Calculated properties

optB88-vdW run on PtS2 [P-3m1], sheet, 3 layers finished: theoretical smallest direct gap = 1.109 eV
TPSS run on ordered Cs₀.₅Rb₀.₅O (100) surface [Imm2], 10.5-Å-thick slab finished: theoretical smallest direct gap = 1.039 eV
HSE06 run on Cd2STe [P3m1], (11-20) surface, 8.7 Å film finished: theoretical smallest direct gap = 2.428 eV
HSE06@PBE run on CdI2-type hafnium diselenide, nanosheet, 5 monolayers finished: theoretical smallest direct gap = 2.329 eV; vs observed: bulk HfSe2 (1T, P-3m1): smallest direct gap = 2.02 eV (reflectivity)
HSEsol run on MgCdZn₃Se₅ (100) surface [Imm2], 6.1-Å-thick slab finished: theoretical smallest direct gap = 2.628 eV
HSE06+D3(BJ) run on InGaAl₂P₄ [R3m] finished: theoretical smallest direct gap = 2.224 eV
HSE06 run on W₃S₄Se₂ [Cm] finished: theoretical smallest direct gap = 1.716 eV
optB88-vdW run on In₂AlAs₃ (100) surface [I4̄m2], 6.3-Å-thick slab finished: theoretical smallest direct gap = 0.870 eV